DFT results

Formula, Symmetry, Case, Method, Remark, Result, observed
SnO, -, "two-dimensional crystal, -1% biaxial strain in its plane", PET-OMAD-S (machine-learned potential), doubtful: it relaxed to a cell whose proportions differ from the given one's by over 8%, lowest optical phonon at the zone centre (negative if imaginary) 94.35 cm⁻¹, -
rhombohedral YVN2Br2, "R3m, #160", -, PBE+D3(BJ), -, lattice constant a 3.619 Å; lattice constant c 28.47 Å; density 5.054 g/cm³; mean distance to the nearest neighbour 2.250 Å; shortest distance from Y to its first shell of neighbours 2.214 Å; longest distance from Y to its first shell of neighbours 2.336 Å, -
monoclinic Au2P3, "C2/m, #12", -, HSEsol, doubtful: the gap is so narrow that the bands may be crossed or inverted, calculated smallest direct gap 0.561 eV, -
HfS2, -, two-dimensional crystal, HSE06@PBE, -, ionization energy 7.0 eV, -
tetragonal ScCu2, "I4/mmm, #139", at 15 GPa, PET-OMAD-S (machine-learned potential), -, lowest optical phonon at the zone centre (negative if imaginary) 204.5 cm⁻¹, -
trigonal YLuAl2O6, "P-3m1, #164", +1.2% uniaxial strain along [0001], r2SCAN, -, "hole mass (harmonic mean over directions) 1.290 m_e; energy relative to the unstrained cell 0.873 meV/atom; uniaxial stress, positive in tension 2.163 GPa", -
HfSSe, C2/m, -, PET-MAD-S 1.6+D3(BJ) (machine-learned potential), -, volume 24 Å³/atom, -
Hf3W3Si2C4, P3m1, -, SevenNet-l3i5 (machine-learned potential), -, elastic constant C44 113.0 GPa; Poisson's ratio (Hill average) 0.346; longitudinal speed of sound in a polycrystal 5.059 km/s; transverse speed of sound in a polycrystal 2.455 km/s; elastic Debye temperature 346.1 K, -
tetragonal ordered Sc0.5Al0.5N, "P4/mmm, #123", -2% biaxial strain in the (001) plane, LDA, -, calculated band gap 0.5 eV, -
tetragonal SrCaZrTiO6, "I-4, #82", "+2% uniaxial strain along [100], other dimensions held", PET-MAD-S 1.6+D3(BJ) (machine-learned potential), -, "energy relative to the unstrained cell 4.048 meV/atom; uniaxial stress, positive in tension 5.149 GPa", -
Ca2AsVO6, I4/m, on the lattice of Ca2SbVO6, PBE, -, mean distance to the nearest neighbour 2.056 Å; mean distance from the As site to its 6 nearest neighbours 1.938 Å, -
cubic BN, "F-43m, #216", +2.4% uniaxial strain along [110], non-SCC DFTB (tight binding), -, volume 6 Å³/atom, unstrained BN (F-43m): volume 5.91 Å³/atom (diffraction)
monoclinic W3MoS4Se4, "Pm, #6", +0.75% uniaxial strain along [010], PBE, doubtful, mean electron effective mass 0.66 m_e, -
CuZn2O3, P3m1, -, SevenNet-0 (machine-learned potential), -, shear modulus (Hill average) 27.89 GPa; Young's modulus (Hill average) 77.96 GPa; elastic constant C11 170.7 GPa; elastic constant C12 121.4 GPa; elastic constant C13 96.57 GPa; elastic constant C33 173.7 GPa, -
MoB4, Immm, -, PET-MAD-S 1.6 (machine-learned potential), -, volume 8 Å³/atom, -
rhombohedral In2Al2O3S3, "R3, #146", at 10 GPa, PBE, -, volume 14 Å³/atom, -